Calculated properties

Compound, Symmetry, System, Method, Remark, Result, observed
tetragonal MnSn2, No. 140, -, PBEsol+DMFT at 600 K with a fixed double counting, -, magnetic-ion contribution to the states at the poorer edge of the DMFT gap (0 if there is no gap or a wide band sets it) 0.00 %; mean long-time local moment on manganese in dynamical mean-field theory 2.90 μ_B, -
monoclinic Ti2VO4, No. 9, -, HSE06, -, mean atomic volume 11.4 Å³/atom, -
MnCoAl5, P4/mmm, -, r2SCAN, the magnetic order is undecided, maximum on-site magnetic moment 3.48 μ_B; magnetization 0.39 T; Fermi-level spin polarization magnitude 6 %; ferromagnetic stabilization energy relative to the lowest competing magnetic order 2 meV per magnetic atom, -
Rb2S, Pnma, -, HSE06, -, theoretical E_g (direct) 3.01 eV, -
hexagonal Pr2IrSi3, No. 191, (10-11) surface plane, r2SCAN, -, work function φ 3.13 eV, -
monoclinic ZrSnO4, No. 13, -, HSE06, -, formation energy per atom -2.60 eV/atom, -
tetragonal BaSrF4, No. 141, -, r2SCAN, -, G-modulus 29 GPa; E 77 GPa, -
trigonal Y3Cu2Ga, No. 164, -, r2SCAN, -, incompressibility 73 GPa, -
ferroelectric LiNbO3, No. 161, (02-21) surface plane, r2SCAN, -, E_surf 1.17 J/m^2, -
tetragonal Nb4FeP, No. 124, "(211) surface plane, spin-restricted", PBEsol, -, E_surf 2.45 J/m^2, -
orthorhombic Sr2SnS4, No. 40, -, r2SCAN, -, r2SCAN electronic dielectric constant 4.82, -
cubic perovskite BaMoO3, No. 221, "j: 0.25, double counting: following, bands: pbesol, kelvin: 600", PBEsol+DMFT at 600 K with J = 0.25 eV, -, magnetic-ion contribution to the states at the poorer edge of the DMFT gap (0 if there is no gap or a wide band sets it) 0.00 %, -
Rb2Na2CeO4, C2/m, -, HSE06, -, mean atomic volume 18.7 Å³/atom, -
orthorhombic Fe5AlSi4, No. 19, -, r2SCAN, -, mean atomic volume 11.2 Å³/atom, -
rhombohedral GaAlO3, No. 155, -, r2SCAN, -, mean atomic volume 9.1 Å³/atom, -
orthorhombic YMoB4, No. 55, spin-restricted, r2SCAN, -, mean atomic volume 10.6 Å³/atom, YMoB4 (Pbam): volume = 10.51 Å³/atom (diffraction)